MgO2 [No. 205], (110) slab, 6.8-Å-thick slab by r2SCAN+D3(BJ)-ATM -> electron affinity 2.37 eV
GaIn4P5 [No. 119], (100) slab, 6.1-Å-thick slab by r2SCAN+D3(BJ) -> electron affinity 4.64 eV
Ag3F7Mn, (010) slab, roughly 11 angstroms thick, using the ordered phase's crystallographic axes, outermost silver atoms replaced by sodium by vdW-DF2 -> electron affinity 4.79 eV
gamma-InSe [No. 160], atomically thin sheet, 2L by SCAN+rVV10 -> electron affinity 4.53 eV [measured: InSe (layered, R3m): electron affinity = 4.45 eV (few layers)]
FeSSe [No. 198], (001) slab, 11.0-Å-thick slab by r2SCAN meta-GGA -> electron affinity 4.19 eV
Hf2S10SnZr2 [No. 12], atomically thin sheet, 1-layer-thick film by TM -> electron affinity 5.42 eV
ClKMoO5P [No. 129], (100) slab, 6.4-Å-thick slab by HISS -> electron affinity 2.97 eV
Pb4SnSe5 [C2/m], (110) surface, 8.1 Å film by N12 -> electron affinity 3.34 eV
BrClO2Sc2 [No. 25], atomically thin sheet, 1-layer-thick film by N12 (remark: doubtful) -> electron affinity 4.20 eV
GaO4V [No. 63], (110) slab, 4.6-Å-thick slab by DFT (PBEsol) -> electron affinity 6.10 eV
In2STe [No. 31], (110) slab, 6.3-Å-thick slab by DFT (PBEsol) -> electron affinity 3.81 eV
HOSeY [No. 11], (010) slab, 9.9-Å-thick slab by r2SCAN+D3(BJ) -> electron affinity 2.17 eV
Ga2InSeTe2 [No. 8], atomically thin sheet, 1-layer-thick film by HSE06+D3 -> electron affinity 3.41 eV
FeHgO [No. 12], (100) slab, 4.3-Å-thick slab by HSE06 hybrid DFT (remark: doubtful) -> electron affinity 4.29 eV
Cl4NaOTa, neutral Ta vacancy (VTa) in a sheet, calculated in a cell of 28 atoms by HSEsol -> electron affinity 7.58 eV
SnGeSe4, sheet by r2SCAN meta-GGA -> electron affinity 5.50 eV